Computed values

Crystal & Space group & System & experiment & Theory & Remark & Result \\
\hline
AgCuSnSe$_3$ & Cm & -0.75% [100] uniaxial strain & - & DFT (PBEsol) & - & mean density of states in a window of roughly ±0.2 eV centred on E$_F$ 0.093 states/eV per atom; E(ε) − E(0) 0.306 meV atom⁻¹; axial stress under uniaxial loading (tensile positive) -0.471 GPa \\
AuC$_6$ & P6/mmm & at 3 gigapascals & - & GFN1-xTB (tight binding) & doubtful: it relaxed to a cell whose proportions differ from the given one's by over 8% & mean density of states in a window of roughly ±0.2 eV centred on E$_F$ 0.279 states/eV per atom \\
NiAuCu2Sn4 & P3m1 & - & - & SCAN & - & mean density of states in a window of roughly ±0.2 eV centred on E$_F$ 0.282 states/eV per atom \\
CaCu5-type LaNi$_5$ & - & +1% (0001) biaxial strain & - & DFT (PBEsol) & - & mean density of states in a window of roughly ±0.2 eV centred on E$_F$ 1.047 states/eV per atom; near-E$_F$ spin polarization -23.23 %; largest local spin magnetic moment μ$_{spin}$ 0.294 μB; E(ε) − E(0) 2.278 meV atom⁻¹; ⟨σ$_∥$⟩ (tension positive) 2.585 GPa \\
Cd$_3$B$_2$Ge$_3$C$_2$ & P-6m2 & at 6 gigapascals & - & DFT (r2SCAN) & - & mean density of states in a window of roughly ±0.2 eV centred on E$_F$ 0.301 states/eV per atom \\
ordered Ga$_2$S$_{1.5}$Se$_{1.5}$ & P2/m & in the Al$_4$S$_3$Se$_3$ lattice & - & PBE+D3(BJ) & doubtful & mean density of states in a window of roughly ±0.2 eV centred on E$_F$ 0.177 states/eV per atom \\
δ-TiH2 & Fm-3m & - & - & rev-vdW-DF2 & - & mean density of states in a window of roughly ±0.2 eV centred on E$_F$ 0.581 states/eV per atom; mean Fermi speed 1.910 10⁵ m/s \\
VNbS$_4$ & P2/m & - & - & DFT (PBE) & - & mean density of states in a window of roughly ±0.2 eV centred on E$_F$ 0.596 states/eV per atom; near-E$_F$ spin polarization 19.77 %; largest local spin magnetic moment μ$_{spin}$ 0.994 μB \\
ReNbTe4 & P3m1 & at 1.5 GPa & - & rev-vdW-DF2 & - & mean density of states in a window of roughly ±0.2 eV centred on E$_F$ 0.754 states/eV per atom; near-E$_F$ spin polarization 22.26 %; largest local spin magnetic moment μ$_{spin}$ 0.650 μB \\
C15 ZrV$_2$ & - & - & - & TPSS & - & mean density of states in a window of roughly ±0.2 eV centred on E$_F$ 1.945 states/eV per atom \\
InBPAs & Pmm2 & - & - & DFT (r2SCAN) & doubtful & mean density of states in a window of roughly ±0.2 eV centred on E$_F$ 0.021 states/eV per atom \\
TaNbCN & P3m1 & +1.2% biaxial strain in the (0001) plane & - & DFT (PBE) & - & mean density of states in a window of roughly ±0.2 eV centred on E$_F$ 0.649 states/eV per atom; E(ε) − E(0) 2.129 meV atom⁻¹; ⟨σ$_∥$⟩ (tension positive) 2.095 GPa \\
Ti$_4$CN$_3$ & C2/m & uniaxial ε_[100] = +1.6%, ε$_⊥$ = 0 & - & DFT (LDA) & - & mean density of states in a window of roughly ±0.2 eV centred on E$_F$ 0.353 states/eV per atom; E(ε) − E(0) 4.205 meV atom⁻¹; axial stress under uniaxial loading (tensile positive) 8.904 GPa \\
L12 Fe$_3$Pt & - & at 3 gigapascals & Fe3Pt (Pm-3m) at ambient pressure: ordered moment = 2.7 μB (for Fe) & RPBE & - & mean density of states in a window of roughly ±0.2 eV centred on E$_F$ 1.071 states/eV per atom; near-E$_F$ spin polarization -71.85 %; largest local spin magnetic moment μ$_{spin}$ 2.755 μB \\
WGeSi & I4mm & - & - & DFT (PBE) & - & mean density of states in a window of roughly ±0.2 eV centred on E$_F$ 0.159 states/eV per atom; mean Fermi speed 4.945 10⁵ m/s \\
La$_2$Co$_3$Cu$_3$ & Pmmm & +2.4% (001) biaxial strain & - & revPBE & doubtful & mean density of states in a window of roughly ±0.2 eV centred on E$_F$ 0.673 states/eV per atom \\
AuGa$_2$ & Fm-3m & - & - & WC & - & mean density of states in a window of roughly ±0.2 eV centred on E$_F$ 0.312 states/eV per atom; mean Fermi speed 11.23 10⁵ m/s \\
gamma-TiH & P42/mmc & -1.5% biaxial strain in the (001) plane & - & LDA (VWN) & - & mean density of states in a window of roughly ±0.2 eV centred on E$_F$ 0.621 states/eV per atom; mean Fermi speed 2.441 10⁵ m/s \\
ZrGeSi & C2/c & - & - & DFT (PBEsol) & - & mean density of states in a window of roughly ±0.2 eV centred on E$_F$ 0.327 states/eV per atom \\
D022 TiAl$_3$ & I4/mmm & - & - & DFT (PBE) & - & mean density of states in a window of roughly ±0.2 eV centred on E$_F$ 0.433 states/eV per atom; mean Fermi speed 4.639 10⁵ m/s \\
Au2Ga2Se3Te & P3m1 & - & - & PBE+D3(BJ) & - & mean density of states in a window of roughly ±0.2 eV centred on E$_F$ 0.651 states/eV per atom \\
Ga$_2$Al$_2$N$_3$Sb & Pm & in the Ga$_2$Al$_2$N$_3$As lattice & - & DFT (LDA) & - & mean density of states in a window of roughly ±0.2 eV centred on E$_F$ 0.117 states/eV per atom \\
MgMoO3 & Cmcm & - & - & PW91 & - & mean density of states in a window of roughly ±0.2 eV centred on E$_F$ 0.607 states/eV per atom \\
ordered Ge$_{1.5}$Si$_{0.5}$C & P3m1 & - & - & revTPSS & - & mean density of states in a window of roughly ±0.2 eV centred on E$_F$ 0.202 states/eV per atom \\